Computed values

At the DFT-r2SCAN level, Zr2AgIn2 [C2/m] shows a formation energy of -0.23 eV per atom.
At the DFT-r2SCAN level, YSc4Al5 [P4/mmm] shows a formation energy of -0.46 eV per atom.
At the r2SCAN+rVV10 level, As1 P3 [Pm, monoclinic] shows a formation energy of 0.04 eV per atom.
According to r2SCAN+rVV10, ordered Sr0.5Ca0.5AgBr3 [R3, rhombohedral] has a formation energy of -1.55 eV per atom.
According to DFT-r2SCAN, KH2PO4 [I-42d] has a formation energy of -1.95 eV per atom. Measurements on it find a formation enthalpy of -1568 kJ/mol (298.15 K, National Bureau of Standards evaluation).
According to DFT-r2SCAN, Ca4 Cu2 Zn3 [C2/m, monoclinic] has a formation energy of -0.17 eV per atom.
At the r2SCAN+rVV10 level, Pb5SnS6 [C2/m] shows a formation energy of -0.63 eV per atom.
At the DFT-r2SCAN level, Au1 Ni2 Ti2 [P4/mbm, tetragonal] shows a formation energy of -0.47 eV per atom.
According to DFT-r2SCAN, O4 Rb3 Rh2 [Cmcm, orthorhombic] has a formation energy of -1.19 eV per atom.
At the DFT-r2SCAN level, Tl2CeO2F2 [I4/mmm] shows a formation energy of -2.55 eV per atom.
At the DFT-r2SCAN level, Fe6AlSn [P4/mmm] shows a formation energy of -0.02 eV per atom.
At the r2SCAN+rVV10 level, C9H5FN2O3 [P21/c] shows a formation energy of -0.12 eV per atom.